Calculated properties

[GGA-PBEsol] chalcopyrite ZnGeAs2 (I-42d): mean atomic volume = 22.4 A^3/atom [observed: volume 22.40 Å³/atom (diffraction)]
[GGA-PBE] orthorhombic Ca2RuO4 (No. 64) (remark: doubtful: the run may have ended in a false, metastable or unconverged electronic or spin state): electronic DOS in a window of about ±0.4 eV centered on the Fermi energy = 0.556 states/eV per atom, maximum atom-resolved spin moment = 0.000 Bohr magnetons [observed: Ca2RuO4 (S-Pbca (insulating)): ordered moment 1.3 μB (for Ru, neutron powder diffraction)]
[GGA-PBEsol] rhombohedral KNbSe3 (No. 160) (remark: doubtful: the cell is unstable against strain in DFT): second-order elastic constant C11 = 66.31 GPa, second-order elastic constant C12 = 50.17 GPa, second-order elastic constant C13 = 31.86 GPa, second-order elastic constant C33 = 63.96 GPa, second-order elastic constant C44 = -36.75 GPa
[MACE-MPA-0 (machine-learned potential)] monoclinic SnSeClI (No. 8) (remark: doubtful: it includes the strain energy of another functional's geometry): ΔHf = -0.38 eV atom⁻¹
[AM05] tetragonal CaPd2Ge2 (No. 139): mean atomic volume = 18.6 A^3/atom
[LDA] trigonal MnFe2 (No. 164), +1.5% equibiaxial strain in (0001), other strain components zero: electronic DOS in a window of about ±0.2 eV centered on the Fermi energy = 1.448 states/eV per atom, average electron speed at the Fermi level = 2.501 10⁵ m/s, spin polarization P close to the Fermi level = 47.00 %, maximum atom-resolved spin moment = 2.021 Bohr magnetons
[Stillinger-Weber (force field)] rhombohedral Zn7S4Se3 (No. 160): min. optical phonon freq. at Γ (imag. as negative) = 34.69 cm^-1
[GGA-PBEsol] orthorhombic Hf2ZrTiO8 (No. 25), (001) biaxial strain, ε = +1%: calculated lowest direct bandgap = 3.518 eV
[GGA-PBEsol] trigonal Hf2Ta (No. 164): electronic DOS in a window of about ±0.2 eV centered on the Fermi energy = 1.256 states/eV per atom
[GGA-PBEsol] MoGeSi (I4mm): bulk modulus = 198 GPa
[GGA-PBEsol] RhCo3Ni4Al8 (P4/mmm), +0.75% shear strain between [110] and [001]: electronic DOS in a window of about ±0.4 eV centered on the Fermi energy = 0.505 states/eV per atom
[revTPSS] RuGe2 (Cmce): electronic DOS in a window of about ±0.4 eV centered on the Fermi energy = 0.586 states/eV per atom
[GGA-PBE] trigonal MgCdSSe (No. 156), constrained to the MgZnSSe lattice: min. optical phonon freq. at Γ (imag. as negative) = 34.50 cm^-1
[GGA-PBE] monoclinic NaLiAl2O4 (No. 12), shear strain of +2.4% between the [001] and [010] directions: calculated E_gap = 5.62 eV
[SCAN] cubic Ag6SbAsO8 (No. 195): electronic DOS in a window of about ±0.4 eV centered on the Fermi energy = 0.339 states/eV per atom
[rVV10] trigonal MgGe2PbO5 (No. 156): theoretical density = 5.579 g/cc, mean NN distance = 2.121 Å, lattice constant a = 3.359 Å, lattice parameter c = 13.91 Å, ⟨d⟩ from the Pb site to its 6 NNs = 2.259 Å